{"formula": "Y4SeS3Cl4", "sg": "Fmm2", "xc": "r2SCAN+D3(BJ)", "remark": "doubtful", "m_h* (harmonic average over directions) [m0]": 0.643}
{"formula": "niobium disilicide", "sg": "Cmcm", "case": "under biaxial strain of +2.4% in the (001) plane, other dimensions fixed", "xc": "DFT (PBEsol)", "lowest optical-branch frequency at the BZ center (negative for an imaginary mode) [cm⁻¹]": 89.10}
{"formula": "LiAl2", "sg": "Fm-3m", "xc": "HSE06 hybrid DFT", "remark": "without LO-TO splitting", "maximum zone-center phonon frequency (no LO-TO splitting) [cm⁻¹]": 476}
{"formula": "LiNa2CuO2", "sg": "I4/mmm", "xc": "PET-MAD-S 1.6+D3(BJ) (machine-learned potential)", "bulk modulus K [GPa]": 56}
{"formula": "ZnGaPO", "sg": "Pca2_1", "xc": "DFT (PBEsol)", "remark": "doubtful", "static dielectric constant ε_0": 13.6}
{"formula": "magnesium monosulfide", "sg": "P4_2/mnm", "case": "P = 4 GPa", "lab value": "MgS (Fm-3m) at ambient pressure: volume 17.61 Å³/atom (diffraction)", "xc": "DFT (PBEsol)", "volume [Å^3/atom]": 21.7}
{"formula": "Ni2AuIn", "sg": "P4/mmm", "xc": "PBEsol+DMFT", "largest long-lived d-shell local moment in the paramagnetic state [μ_B]": 0.096, "largest unscreened (instantaneous) d-shell local moment [μ_B]": 0.976, "ratio of the quasiparticle effective mass to the band mass": 1.479}
{"formula": "ordered PbSe0.8Te0.2", "sg": "R-3m", "xc": "r2SCAN+rVV10", "remark": "doubtful: it includes the strain energy of another functional's geometry", "formation energy [eV/atom]": -0.65}
{"formula": "Y6As2PSb3", "sg": "C2/m", "xc": "DFT (PBEsol)", "volume [Å^3/atom]": 25.7}
{"formula": "ordered In0.5Ga0.5Sb0.25As0.75", "sg": "Cm", "xc": "HSE06 hybrid DFT", "conduction-band effective mass [m0]": 0.03}
{"formula": "Zr2CO", "sg": "P4mm", "xc": "DFT-LDA", "computed band gap [eV]": 0.00}
{"formula": "SrCd2TeO6", "sg": "R-3", "xc": "DFT (PBEsol)", "formation energy [eV/atom]": -1.55}